tetragonal CO$_{2}$ (carbon dioxide) (space group P4$_{2}$/mnm) (initial structure: P42/mnm) was studied in rVV10, where its shear modulus (Hill average) equals 4.56 GPa, its Young's modulus (Hill average) equals 11.85 GPa, its energy relative to the Pbcn structure equals -5.57 meV/atom and its Poisson's ratio (Hill average) equals 0.301. In experiments on CO2 (Pa-3), the Poisson's ratio is 0.26 (80 K). In experiments on CO2 (solid, Pa-3), the Young's modulus is 13.12 GPa (80 K).

Within r2SCAN+D3(BJ), LaH2Br (space group R-3m) is found to have a hole mass (harmonic mean over directions) of 0.564 m_e.

Within rev-vdW-DF2, hexagonal ReMoSe$_{4}$ (space group P-6m2) is found to have a density of states within about 0.2 eV of the Fermi level of 0.587 states/eV per atom, a spin polarisation near the Fermi level of 10.31 % and a largest spin moment on one atom of 0.302 μB.

trigonal Bi$_{2}$HgAgSr$_{2}$ (space group P3m1) (+0.75% equibiaxial strain in (0001)) was studied in MS1, where its density of states within about 0.4 eV of the Fermi level equals 0.264 states/eV per atom.

tetragonal GdVO$_{4}$ (gadolinium orthovanadate) (space group I4$_{1}$/amd) (+1.5% [110] uniaxial strain, lateral dimensions fixed) was studied in MACE-MPA-0 (machine-learned potential), where its energy relative to the unstrained cell equals 1.366 meV/atom and its uniaxial stress, positive in tension equals 2.005 GPa.

chalcopyrite-type CuPN$_{2}$ (uniaxial [001] strain of -0.8%) was studied in PBEsol, where its mean electron effective mass equals 0.42 electron masses.

Within OFR2, tetragonal Al$_{2}$Ag$_{2}$Sr (space group P4/nmm) (remark: doubtful) is found to have a density of states within about 0.2 eV of the Fermi level of 0.503 states/eV per atom.

Within rev-vdW-DF2, OsHBr2Cl4 (space group C2/m) (-2% biaxial strain in the (100) plane) is found to have a volume of 23.4 Å³ per atom.

ilmenite NiTiO3 (space group R-3) (R-3 order with 25% unlike pairs) was studied in rigid-ion Morse (force field), where its volume equals 10.4 Å³ per atom. In the lab, NiTiO3 (R-3) shows a volume of 10.08 Å³/atom (diffraction).

Within TPSS, tetragonal Ru$_{2}$ScZr$_{2}$Mg (space group I4/mmm) is found to have a density of states within about 0.4 eV of the Fermi level of 0.627 states/eV per atom.

Within HSE12, Cu2Al3 (space group P-3m1) (+0.8% uniaxial strain along [1-100]) is found to have a calculated band gap of 0.00 eV.

monoclinic HfAg$_{2}$Rb$_{2}$Te$_{4}$ (space group C2/m) (+2% (001) biaxial strain, out-of-plane dimension fixed) was studied in ωB97X, where its calculated band gap equals 4.99 eV.

Within HISS, orthorhombic Pd$_{6}$Sc$_{3}$Lu$_{2}$Y (space group Immm) (+1% [001] uniaxial strain, lateral dimensions fixed) is found to have a density of states within about 0.4 eV of the Fermi level of 0.479 states/eV per atom.

cubic MnCrNb$_{2}$ (space group Fm-3m) was studied in SCAN, where its volume equals 14.3 Å³ per atom.

rhombohedral Na$_{2}$CrO$_{4}$ (sodium chromate(VI)) (space group R-3) (+1% equibiaxial strain in (0001)) was studied in r2SCAN, where its strain normal to the (0001) plane equals -0.475 %.

Within BEEF-vdW, monoclinic GeSi$_{5}$ (space group P2/c) (+2% equibiaxial strain in (001)) is found to have a calculated band gap of 0.44 eV.

Within BEEF-vdW, Zr$_{2}$GeC MAX phase is found to have a density of states within about 0.2 eV of the Fermi level of 0.382 states/eV per atom.

Within PET-OMat-S (machine-learned potential), orthorhombic FeNi$_{3}$ (space group Pmmm) is found to have a volume of 11.0 Å³ per atom. Measurements on FeNi3 (Pm-3m) find a volume of 11.14 Å³/atom (diffraction).

Within TM, trigonal Co$_{5}$Ir$_{2}$Pt$_{3}$ (space group P3m1) (+2.25% equibiaxial strain in (0001)) is found to have a net magnetic moment of 1.07 μB per atom.

Within HSE06, monoclinic RhCrCoSe$_{4}$ (space group Cm) (collinear up-up-down state) is found to have a largest spin moment on one atom of 3.031 μB.

Within optB88-vdW, tetragonal GaIrTcTa (space group P4$_{2}$/mmc) is found to have a calculated band gap of 0.00 eV.

Within mBJ, hexagonal PbAuLa (space group P6$_{3}$mc) (shear strain of +2.25% between the [1-100] and [0001] directions) is found to have a calculated band gap of 0.00 eV.

Nb4ZrC4 (space group I4/m) was studied in r2SCAN, where its volume equals 12.8 Å³ per atom.

cubic Fe$_{2}$MnSi (space group Fm-3m) (-2% equibiaxial strain in (001)) was studied in PBEsol+DMFT, where its largest lasting moment of a d shell in the paramagnet equals 2.598 μB and its largest instantaneous moment of a d shell equals 2.961 μB.

Pt2PdSi2 (space group P4/mbm) was studied in HSE06 (remark: doubtful: it includes the strain energy of another functional's geometry), where its formation energy equals -0.67 eV per atom.

Within PBEsol0, tetragonal SnHgCuAgTe$_{4}$ (space group I-4) (uniaxial [100] strain of +1.5%) (remark: doubtful: the run may have ended in a false, metastable or unconverged electronic or spin state) is found to have a calculated band gap of 0.20 eV.

cubic Ir$_{7}$Cu (space group Fm-3m) was studied in SevenNet-0 (machine-learned potential), where its shear modulus (Hill average) equals 61.63 GPa, its Young's modulus (Hill average) equals 173.0 GPa, its highest zone-centre vibration of the computed cell equals 158.7 cm⁻¹, its Poisson's ratio (Hill average) equals 0.403, its longitudinal speed of sound in a polycrystal equals 4.323 km/s and its transverse speed of sound in a polycrystal equals 1.742 km/s.

triclinic C$_{18}$H$_{4}$F$_{4}$N$_{4}$S$_{4}$ (space group P-1) was studied in MS1 (remark: doubtful: it includes the strain energy of another functional's geometry), where its formation energy equals -0.11 eV per atom.

Within PBEsol, ordered Sn₀.₅Ge₀.₅Se₀.₁₂₅S₀.₁₂₅Te₀.₇₅ (space group Pm, #6) ((001) biaxial strain, ε = +1%) is found to have a calculated band gap of 0.15 eV.

RbCdCO3F (space group P-6m2) was studied in LDA, where its calculated band gap equals 1.39 eV. Measurements on it find an optical gap of 5.05 eV (powder, diffuse reflectance).

tetragonal Sc$_{2}$Sr$_{2}$O$_{5}$ (space group P4/mmm) (-1.5% equibiaxial strain in (100)) was studied in HSE06, where its lattice constant c equals 7.734 Å, its density equals 4.481 g/cm³, its mean distance to the nearest neighbour equals 2.167 Å, its shortest distance from Sc to its first shell of neighbours equals 1.937 Å, its longest distance from Sc to its first shell of neighbours equals 2.081 Å and its strain normal to the (100) plane equals 1.742 %.

Within PBEsol, monoclinic CoCaS$_{2}$O$_{8}$ (space group C2/m) (120° spiral magnetic order) is found to have a net magnetic moment of 0.00 μB per atom.